DFT results

BaBiCuTe3 in Cmcm, on the lattice of BaYCuTe3 by hybrid DFT (HSE06) → calculated smallest direct gap 1.703 eV, median energy of the optical transitions 3.815 eV
NaScS₂ in R-3m, -3% uniaxial strain along [11-20] by DD-r²SCANH → calculated smallest direct gap 3.752 eV
C₂₈H₂₄N₂O₄S₄ in P-1, at 3 GPa by DFT (LDA) → calculated smallest direct gap 1.121 eV
BaSiF in R-3m by hybrid DFT (HSE06) → calculated smallest direct gap 0.520 eV
Li₂TiBr₆ in P-31m, on the lattice of Li2HfBr6 by RS-DDH → calculated smallest direct gap 3.131 eV
Zn2Pb2SSe3 in P3m1 by hybrid DFT (HSE06) → calculated smallest direct gap 1.961 eV
Ga₃AlAsSb₃ in R3m, on the lattice of Ga3AlPSb3 by hybrid DFT (HSE06) → calculated smallest direct gap 0.154 eV
CsNaO2 in C2/c by evGW0@r²SCAN → calculated smallest direct gap 4.506 eV
La₂CCl₂ in P-3m1, on the lattice of Gd2CCl2 by HSE06+D3(BJ) → calculated smallest direct gap 0.849 eV, hole mass (harmonic mean over directions) 0.928 m_e
SrPb₃Po₄ in Pm-3m by vdW-DF-C09 → calculated smallest direct gap 0.519 eV
Sc₂BiSbSe₆ in Cm, +1.5% shear strain between [001] and [010] by DD-PBE0 → calculated smallest direct gap 1.389 eV
NaLa₂TaO₆ in P2₁/c by DFT (r2SCAN) → calculated smallest direct gap 4.627 eV
Pb₃Sn₂HgSe₆ in C2/m by hybrid DFT (HSE06) (remark: doubtful) → calculated smallest direct gap 0.656 eV
AgAu3Hg4S4 in P-1, +3% biaxial strain in the (100) plane by mTASK → calculated smallest direct gap 1.706 eV
Y2S3 in Fddd, on the lattice of Sc2S3 by WC → calculated smallest direct gap 0.894 eV [lab value: unstrained Y2S3 (monoclinic, P21/m): band gap = 2.58 eV]
SrAlGeH in P3m1, +2% biaxial strain in the (10-10) plane by GW (G0W0 from LDA) → calculated smallest direct gap 1.450 eV
Li₈SnPbO₈ in Amm2 by RS-DDH → calculated smallest direct gap 4.535 eV
scheelite-type barium tungstate, -0.75% biaxial strain in the (001) plane by HSE06@PBE → calculated smallest direct gap 6.570 eV
AuZnInSe₃ in Cm by hybrid DFT (HSE06) → calculated smallest direct gap 0.178 eV
C₁₀H₂I₂O₂S₂ in P2₁/c by r²SCAN+D4 → calculated smallest direct gap 1.179 eV
W2AlInO8 in Cm by HSE12s → calculated smallest direct gap 2.224 eV
GST-427 in R-3m by AK13 → calculated smallest direct gap 0.281 eV
Ta₃NbO₁₀ in Cm, at 4 GPa by evGW0@r²SCAN → calculated smallest direct gap 3.468 eV
Ti3S5Te in P31m by LAK (remark: doubtful: the gap is so narrow that the bands may be crossed or inverted) → calculated smallest direct gap 0.508 eV
ε-bismuth oxide in Pccn by evGW0@PBEsol → calculated smallest direct gap 3.212 eV, median energy of the optical transitions 6.979 eV [lab value: Bi2O3 (β, tetragonal, P-421c): band gap = 2.58 eV]
lead zirconate in Amm2, +1.5% shear strain between [100] and [010] by hybrid DFT (HSE06) → calculated smallest direct gap 3.998 eV, hole mass (harmonic mean over directions) 0.567 m_e, energy relative to the unstrained cell 0.766 meV/atom, shear stress 1.121 GPa
Pb2ScTaO6 in Pmm2 by GW (G0W0 from r²SCAN) → calculated smallest direct gap 3.605 eV
Ge₂N₂O in Imm2, +2% biaxial strain in the (100) plane, other dimensions held by DFT-PBEsol → calculated smallest direct gap 2.699 eV
InGaS3 in P61 by hybrid DFT (HSE06) → calculated smallest direct gap 3.272 eV [lab value: band gap = 2.73 eV (imaging spectroscopic ellipsometry)]
monoclinic benzene (C₆H₆), at 1.5 GPa by GLLB-SC → calculated smallest direct gap 6.352 eV
Ba₂GaNbO₆ in P4/mmm, -0.8% uniaxial strain along [100] by hybrid DFT (HSE06) → calculated smallest direct gap 2.565 eV, energy relative to the unstrained cell 0.654 meV/atom, uniaxial stress, positive in tension -2.094 GPa
NaNbS2 in P-6m2, -2% biaxial strain in the (0001) plane by B1WC → calculated smallest direct gap 2.318 eV